{"compound": "monoclinic potassium barium tungsten oxide K2Ba2W3O12", "space_group": "C2, no. 5", "method": "r²SCAN", "V/N [Å3/atom]": 17.9}
{"compound": "orthorhombic Tl2HgGeS4", "space_group": "Pmn21, no. 31", "method": "r²SCAN", "calculated band gap E_g [eV]": 1.55}
{"compound": "Be3SiB2", "space_group": "I-42d", "method": "GGA-PBE", "magnetic moment per atom [Bohr magnetons per atom]": 0.00}
{"compound": "YCu2BS4", "space_group": "I-42m", "method": "GGA-PBE", "V/N [Å3/atom]": 16.6}
{"compound": "FeSbS", "space_group": "P21/c", "method": "G0W0@r2SCAN (with r2SCAN's spin-orbit coupling added)", "calculated E_g^dir (G0W0+SOC) [eV]": 0.97, "calculated offset of the smallest direct gap above the band gap in G0W0 with SOC [eV]": 0.07}
{"compound": "Bi2SnTe4", "space_group": "R-3m", "method": "HSE", "calculated minimum vertical gap between the valence and conduction bands [eV]": 0.84}
{"compound": "triclinic (H2SO4)2(N3S4)(HSO4)", "space_group": "P1, no. 1", "method": "PBE+D3", "theoretical density [g/cm³]": 2.04}
{"compound": "monoclinic rubidium thallium bromide RbTlBr3", "space_group": "P21/c, no. 14", "method": "r2SCAN+rVV10", "V/N [Å3/atom]": 37.6}
{"compound": "rhombohedral rubidium bismuth selenide RbBiSe2", "space_group": "R-3m, no. 166", "method": "r2SCAN+rVV10", "formation energy from the elements [eV per atom]": -0.91}
{"compound": "monoclinic yttrium manganese iron oxide Y2MnFeO6", "space_group": "P21/c, no. 14", "method": "r²SCAN", "formation energy from the elements [eV per atom]": -2.92}
{"compound": "Na2GeB3", "space_group": "R-3m", "system": "temperature: 300, doping: 20", "method": "scattering in proportion to the density of states in r2SCAN with spin-orbit coupling", "S (n-type, 10²⁰ cm⁻³, 300 K, τ ∝ 1/DOS) [uV/K]": -98, "thermopower at p = 10²⁰ cm⁻³ and T = 300 K with a scattering rate proportional to the density of states [uV/K]": 173}
{"compound": "tetragonal potassium sodium chloride KNaCl2", "space_group": "I41/amd, no. 141", "method": "r2SCAN+rVV10", "formation energy from the elements [eV per atom]": -2.19}
{"compound": "monoclinic silver aluminum telluride AgAl3Te5", "space_group": "Cc, no. 9", "method": "r²SCAN", "calculated band gap E_g [eV]": 1.92}
{"compound": "monoclinic cesium silver hafnium telluride CsAgHfTe3", "space_group": "P21/m, no. 11", "method": "r2SCAN+rVV10", "V/N [Å3/atom]": 33.7}
{"compound": "tetragonal mercury chloride HgCl", "space_group": "I4/mmm, no. 139", "method": "DD-RSH-CAM with spin-orbit coupling", "calculated band gap E_g [eV]": 4.01, "experimental value": "band gap = 3.5 eV"}
{"compound": "Cs2FeF6", "space_group": "I4/mmm", "method": "r2SCAN+U", "calculated minimum vertical gap between the valence and conduction bands [eV]": 0.73}
{"compound": "monoclinic La3SbSe3", "space_group": "C2, no. 5", "method": "r2SCAN+rVV10", "V/N [Å3/atom]": 28.0}
{"compound": "EuPdAu4", "space_group": "R3m", "method": "r²SCAN", "modulus of rigidity [GPa]": 40, "Young's modulus E [GPa]": 107}
{"compound": "hexagonal sodium tin phosphide NaSnP", "space_group": "P63mc, no. 186", "method": "GW (G0W0@HSE06)", "calculated band gap E_g [eV]": 1.36, "experimental value": "band gap = 0.95 eV (powder, diffuse reflectance)"}
{"compound": "triclinic rubidium lithium titanium fluoride RbLiTiF6", "space_group": "P-1, no. 2", "system": "non-spin-polarized", "method": "r2SCAN+U", "formation energy from the elements [eV per atom]": -3.42}
{"compound": "MgCoGe", "space_group": "P4/nmm", "method": "GGA-PBE", "calculated band gap E_g [eV]": 0.00}
{"compound": "monoclinic lithium zirconium titanium nitride Li4ZrTiN4", "space_group": "Cm, no. 8", "method": "HSE", "V/N [Å3/atom]": 9.4}
{"compound": "orthorhombic Sr3N2Te", "space_group": "Pnma, no. 62", "method": "r²SCAN", "theoretical density [g/cm³]": 4.63, "energy relative to competing phases [meV atom⁻¹]": 90, "cohesive energy (E_coh) [eV per atom]": 3.95}
{"compound": "orthorhombic lithium magnesium bromide Li2MgBr4", "space_group": "Cmmm, no. 65", "method": "HSE", "calculated minimum vertical gap between the valence and conduction bands [eV]": 5.80}